Compound; Symmetry; Functional; Cell volume per atom [Å^3/atom]; experimental value
LuRu; Pm-3m; r2SCAN meta-GGA; 18.2; volume = 18.45 Å³/atom (diffraction)
PbCd5Ti7O20; P1; r2SCAN meta-GGA; 11.4; -
BaZr2SbTe5; Imm2; r2SCAN+rVV10; 31.1; -
ScNbTe4; P-3m1; r2SCAN+rVV10; 28.1; -
Zr4GeP3; Pm-3m; r2SCAN meta-GGA; 19.0; -
La4Th; I4/mmm; r2SCAN meta-GGA; 36.0; -
CaPd2Al2; P4/nmm; DFT (PBEsol); 18.6; -
Tl4BaV2O8; I41/a; r2SCAN+rVV10; 18.3; -
CdI2-type magnesium iodide; P-3m1; optB86b-vdW; 34.2; volume = 34.18 Å³/atom (150 K, diffraction)
AgHgPS4; Pc; r2SCAN meta-GGA; 22.3; -
ZrCuSb; P6_3/mmc; r2SCAN meta-GGA; 19.1; -
CuInSiO4; I-4; r2SCAN meta-GGA; 13.8; -
CsNa2As; Pmmn; r2SCAN+rVV10; 33.1; -
Lu3Sc3Ru2; C2; r2SCAN meta-GGA; 22.3; -
Ti5Te4; I4/m; r2SCAN+rVV10; 21.8; volume = 21.65 Å³/atom (diffraction)
C15 HfV2; -; r2SCAN meta-GGA; 16.6; volume = 16.97 Å³/atom (diffraction)
KW2O6; P4/mmm; r2SCAN meta-GGA; 12.8; -
Tl2BaTiSe4; I-42m; r2SCAN meta-GGA; 30.7; -
NaNH2; Fddd; r2SCAN+D3; 10.6; volume = 11.79 Å³/atom (diffraction)
BaTaNbO6; P2/m; r2SCAN meta-GGA; 13.9; -
AgBiF4; R-3m; r2SCAN meta-GGA; 15.6; -
Sc2SbTe2; R-3m; r2SCAN+rVV10; 29.1; -
ScZrN2; R-3m; r2SCAN meta-GGA; 11.7; -
Sc3AlO; Pm-3m; r2SCAN meta-GGA; 16.7; -
LiN2; I4/mmm; DFT (PBE); 10.6; -
Rb6ZnTe4; P6_3mc; r2SCAN+rVV10; 42.5; -
TaSeS; P3m1; r2SCAN+D4; 21.1; -
CdI2-type GeI2; P-3m1; vdW-DF-cx; 34.8; GeI2 (P-6m2): volume = 32.94 Å³/atom (diffraction)
Li3SrPb2; P6/mmm; DFT (PBEsol); 25.4; -
AuAlSe2; P4_2/m; r2SCAN meta-GGA; 29.3; -
Ba5In5Pb; P-6m2; r2SCAN meta-GGA; 36.7; -
TmAgSn; P6_3mc; r2SCAN meta-GGA; 23.0; -